Computed values

Within PBEsol, VCr2C2 (Cmc21) is found to have a shear modulus of 162 GPa and a Young's modulus of 417 GPa. MnV2O5 (Cmcm) was studied in r2SCAN+U, where its density equals 4.30 g/cm³ and its energy above competing phases equals 24 meV/atom. The (061) surface of Fe7Ni5 (Cmmm) was studied in r2SCAN, where its surface energy equals 2.27 J/m2. MgZnSi2P4 (I-4) was studied in HSE06, where its theoretical band gap equals 2.02 eV. Within OFR2, B2 FeCo (Pm-3m) is found to have a volume of 11.1 Å³/atom. In the lab, it shows a volume of 11.66 Å³/atom (diffraction). MgGaAlTe4 (I-4) was studied in r2SCAN, where its density equals 4.57 g/cm³, its energy above competing phases equals 1 meV/atom and its cohesive energy equals 3.12 eV/atom. Within r2SCAN+DMFT at 600 K with a fixed double counting, Hf2Co3Ni4 (C2/m) (double counting: fixed, kelvin: 600) is found to have a magnetic ions' share of the states at the poorer edge of the gap by DMFT, taken as 0 if there is no gap or a wide band sets it of 0.00 %. Within HSE06, MnIrO4 (I41md) is found to have a theoretical band gap of 1.26 eV.